DFT results

- Ta2Nb3N5 (C2/m): AM05 average volume per atom 11 Å^3/atom
- BiIn5Sb4 (R3m, #160), +2.4% (0001) biaxial strain, out-of-plane dimension fixed: PBEsol mean nearest-neighbour distance 2.864 angstrom, minimum distance from In to its nearest neighbors 2.853 angstrom, d_max from In to its first coordination shell 2.930 angstrom
- F5OSn2 (C2/m, #12): PBEsol average volume per atom 14 Å^3/atom; vs experimental value: volume = 14.19 Å³/atom (293 K, diffraction)
- hafnium tin oxide HfSnO4 (P4/mmm, #123): PBE (remark: doubtful: it includes the strain energy of another functional's geometry) enthalpy of formation -2.3 eV per atom
- NiMgZn2 (P4/mmm), on the lattice of NiHgZn2: revTPSS calculated band-gap energy 0.0 eV
- NaNbO3 (sodium niobium oxide) (R3c, #161), uniaxially strained by -0.75% along [0001]: PBE (remark: doubtful) m_e* 1.00 m_e
- AsGaInSb (I-4m2, #119): PBEsol ΔE relative to the Pmm2 configuration 3.380 meV/atom
- nickel rhodium zinc silicide NiRhZnSi (F-43m, #216), at 6 GPa: PBE frequency of the lowest Γ-point optical mode (negative values denote imaginary frequencies) 160.7 1/cm